MACE-MPA-0 (machine-learned potential) predicts that Cu$_4$OS [P$\bar{4}$3m] has a formation energy per atom of -0.27 eV/atom. DFT-PBE predicts that NbVO$_5$ [P2/m] has a formation energy per atom of -2.45 eV/atom. DFT-PBEsol gives the (001) surface plane of Al$_2$Cu$_3$ [C2/m] (8.6 Å film) a DOS near E$_F$ (about ±0.2 eV) of 0.322 states/eV per atom. DFT-PBE gives NiPtV [Imm2] a DOS near E$_F$ (about ±0.2 eV) of 0.837 states/eV per atom and an average band velocity magnitude at E$_F$ of 3.471 10⁵ m/s. PET-OMAD-S (machine-learned potential) gives a Sc$_\text{Y}$ center in YB$_2$C$_2$ [P4/mbm] (1 in 8) a substitutional energy of 0.59 eV. HSE06@PBE gives a nanosheet of BiSbSeTe$_2$ [R3m] (1 layer) (remark: doubtful) a valence band maximum below the vacuum level of 5.24 eV. optB88-vdW gives a Sn$_\text{i}^{×}$ center in Sn$_4$As$_3$ [R$\bar{3}$m] (28-atom cell, Sn-rich) (remark: doubtful: it includes the strain energy of another functional's geometry) a ΔE$_f$ of 2.17 eV. rVV10 gives a sheet of BiSbSe2Te [R-3m] (3 layers) an electron affinity χ of 4.93 eV. DFT-PBEsol predicts that Bi substituting for Sn in SnGe2O6 [C2/c] (1 in 4) has a substitutional energy of 2.43 eV. DFT-r2SCAN predicts that a Li$_\text{Mg}^{×}$ center (site 7 of 7) in SnMg$_{14}$Li [Amm2] (32-atom cell) has a mean outward displacement of first-shell atoms from the defect site of -0.015 angstrom and a largest host-atom relaxation distance of 0.029 angstrom. DFT-HSE06 gives ZnTe [F-43m] a calculated E$_g$^dir of 2.018 eV. In experiments on ZnTe (F-43m), the band gap is 2.26 eV. LAK predicts that zinc-blende GaN [F-43m] has a calculated VBM–CBM gap of 2.29 eV. In the lab, it shows a band gap of 3.3 eV (zincblende, low temperature).